When Ba3Ag2Ge3 in Cmcm is calculated with r²SCAN, the volume is 29.8 Å³/atom. When tetragonal YCoIn5 in P4/mmm is calculated with r²SCAN, the volume is 22.0 Å³/atom. When monoclinic CePm2SmN4 in P2/m is calculated with r²SCAN, the volume is 16.3 Å³/atom. When triclinic KCu2TeCl8 in P-1 is calculated with r2SCAN+U+rVV10, the volume is 26.2 Å³/atom. When Lu5Si3B in P63/mcm is calculated with r²SCAN, the volume is 20.2 Å³/atom. We ran r2SCAN+rVV10 on orthorhombic CsBeScTe3 in Cmcm and found that its volume is 32.2 Å³/atom. When tetragonal Hf2Ni9Ge in P4/mmm is calculated with r²SCAN, the volume is 12.1 Å³/atom. When rhombohedral Ni4Be3Si in R-3m is calculated with r²SCAN, the volume is 9.3 Å³/atom. We ran r²SCAN on tetragonal MnNi6Ga in P4/mmm and found that its volume is 11.1 Å³/atom. We ran r2SCAN+rVV10 on monoclinic C3H6N10O in P21/c and found that its volume is 9.6 Å³/atom. As measured, it has a volume of 10.10 Å³/atom (293 K, diffraction). When trigonal KAl(SeO4)2 in P-3 is calculated with r²SCAN, the volume is 14.1 Å³/atom. We ran r²SCAN on tetragonal NbFe4Ni15 in P4/mmm and found that its volume is 11.1 Å³/atom. When hexagonal Mg2RhSn in P63/mmc is calculated with r²SCAN, the volume is 19.2 Å³/atom. When orthorhombic CaPtZn2 in Pnma is calculated with r²SCAN, the volume is 19.0 Å³/atom. When tetragonal Mg5Au4Zn4 in I4/m is calculated with r²SCAN, the volume is 17.8 Å³/atom. We ran r²SCAN on tetragonal BaSrCa2Cu in P4/mmm and found that its volume is 42.6 Å³/atom.